Simulation summary

## cubic Ta2CrFe [Pm-3m, no. 221]
DFT-r2SCAN results
remark: doubtful: the run may have ended in a false, metastable or unconverged electronic or spin state
density of states within about 0.4 eV of the Fermi energy: 0.680 states/eV per atom
spin polarization P close to the Fermi level: 8.13 %
largest local spin magnetic moment μ_spin: 1.520 μB
relative energy E_rel (reference: Fm-3m ordering): -0.641 meV atom⁻¹

## cubic LuPd3B [Pm-3m, no. 221]
LDA+U results
V/N: 14.7 Å³ per atom
measured: volume 13.68 Å³/atom (diffraction)

## hexagonal ScPd6Si2 [P-62m, no. 189]
DFT-HSE06 results
heat of formation: -0.80 eV atom⁻¹

## Ta2RuPt [Cmmm], +1.6% uniaxial strain along [001]
MACE-MPA-0 (machine-learned potential) results
remark: doubtful
V/N: 16.3 Å³ per atom

## Ti6Y2N [P-3m1], at 4.5 GPa
DFT-PBEsol results
computed band gap: 0.00 eV

## tetragonal La2AlO2 [I4/mmm, no. 139]
DFT-HSE06 results
density of states within about 0.2 eV of the Fermi energy: 0.692 states/eV per atom

## monoclinic ordered In0.75Ga0.25S [Cm, no. 8]
rev-vdW-DF2 results
V/N: 25.5 Å³ per atom

## hexagonal palladium(II) selenide (PdSe) [P63/mmc, no. 194]
AM05 results
computed band gap: 0.00 eV
measured: PdSe (P42/m): band gap 0.2 eV (thermal gap)

## monoclinic ordered MgGe0.5Si0.5O3 [Cc, no. 9], under uniaxial strain of +1.2% in the [001] direction
rigid-ion Morse (force field) results
remark: doubtful: this method may have relaxed the cell to another structure than the given one
V/N: 11.7 Å³ per atom

## orthorhombic Ta2NiSi3 [Fmmm, no. 69]
DFT (LDA) results
computed band gap: 0.00 eV

## HfZrNi2Au [Cmmm]
DFT-r2SCAN results
unit-cell edge length a: 9.842 Å
unit cell dimension b: 9.860 Å
cell parameter along the c axis: 3.295 Å
ρ: 12.13 g/cm3
mean NN distance: 2.567 Å
min. Hf–1NN distance: 2.587 Å

## cubic ordered Cs0.25Li0.75TaO3 [Im-3, no. 204]
DFT-PBEsol results
directional harmonic mean hole mass ⟨1/m_h*⟩⁻¹: 0.897 mₑ
G_H: 107.3 GPa
VRH Young's modulus: 249.9 GPa
elastic stiffness coefficient c11: 339.2 GPa
elastic stiffness coefficient c12: 16.38 GPa

## rhombohedral Al3SbO7 [R3m, no. 160]
DFT (LDA) results
electron band mass: 0.47 mₑ

## cubic potassium tantalate (KTaO3) [Pm-3m, no. 221], +1% equibiaxial strain in (110)
DFT-r2SCAN results
computed band gap: 2.51 eV
measured: KTaO3 (Pm-3m): band gap 3.6 eV (n-type)

## tetragonal ordered LaPd2Sn1.5Si0.5 [P-4m2, no. 115]
optB86b-vdW results
remark: doubtful: it includes the strain energy of another functional's geometry
heat of formation: -0.81 eV atom⁻¹

## monoclinic ordered Rb0.5Li0.5AgSe [C2/m, no. 12]
HISS+SOC results
computed E_g^dir: 3.460 eV
directional harmonic mean hole mass ⟨1/m_h*⟩⁻¹: 0.798 mₑ

## monoclinic FePd8Cu2 [C2/m, no. 12]
DFT-PBEsol results
net spin moment: 0.46 μB/atom

## WNi8 [I4/mmm], -1.2% uniaxial strain along [100]
N12 results
density of states within about 0.2 eV of the Fermi energy: 1.112 states/eV per atom
strain energy per atom: 1.331 meV atom⁻¹
tension-positive uniaxial stress: -3.264 GPa

## CrCo [R-3m]
MEAM (force field) results
V/N: 11.3 Å³ per atom

## trigonal Ca2SnTe3 [P-3m1, no. 164]
DFT-HSE06 results
lowest zone-center optical phonon frequency (negative if imaginary): 51.74 cm-1

## gray As [R-3m], +2.4% biaxial strain in the (0001) plane
rev-vdW-DF2 results
V/N: 22.4 Å³ per atom
measured: unstrained As (R-3m): volume 21.52 Å³/atom (299 K, diffraction)

## trigonal Sn2MoSe2Te4 [P3m1, no. 156]
PBEsol+DMFT results
computed band gap: 0.00 eV

## tetragonal TiCoNiAl [P42/mmc, no. 131]
PET-OMat-S (machine-learned potential) results
V/N: 12.7 Å³ per atom

## CaCuZnGe2 [I-4m2]
DFT-r2SCAN results
density of states within about 0.2 eV of the Fermi energy: 0.184 states/eV per atom
G_H: 49.11 GPa
VRH Young's modulus: 121.9 GPa
elastic stiffness coefficient c11: 156.7 GPa
elastic stiffness coefficient c12: 28.07 GPa
elastic stiffness coefficient c13: 43.10 GPa

## cubic Pt7Cu [Fm-3m, no. 225]
DFT-r2SCAN results
unit-cell edge length a: 7.812 Å
ρ: 19.91 g/cm3
mean NN distance: 2.762 Å
min. Cu–1NN distance: 2.762 Å
maximum distance from Cu to its first-shell neighbors: 2.762 Å
measured: a = 7.789 Å (diffraction), density 19.958 g/cm³ (kitagohaite, Ca7Ge type, calculated from X-ray cell)

## monoclinic TiMoReSe6 [Cm, no. 8], -2.4% equibiaxial strain in (010)
r2SCAN+rVV10 results
density of states within about 0.2 eV of the Fermi energy: 0.222 states/eV per atom
strain energy per atom: 9.247 meV atom⁻¹
mean in-plane normal stress in the tension-positive convention: -2.946 GPa

## orthorhombic CdV2O4 [Cmcm, no. 63]
DFT-PBEsol results
remark: not the ground state
bulk modulus: 221 GPa

## monoclinic ZnC2N2S2 [C2/c, no. 15]
DFT (LDA) results
directional harmonic mean hole mass ⟨1/m_h*⟩⁻¹: 1.355 mₑ

## orthorhombic I [Cmce]
HSE06+D3 results
computed E_g^dir: 2.181 eV
measured: band gap 1.3 eV

## Ag7Ga2 [P-3m1], -1% uniaxial strain along [0001]
DFT-PBEsol results
V/N: 16.5 Å³ per atom

## triclinic CuAg3C4N4S4 [P1, no. 1]
DFT-HSE06 results
computed E_g^dir: 3.771 eV

## Zr5Au3 [P4/mmm]
DFT-PBEsol results
remark: without LO-TO splitting
highest Γ-point phonon frequency: 211 cm-1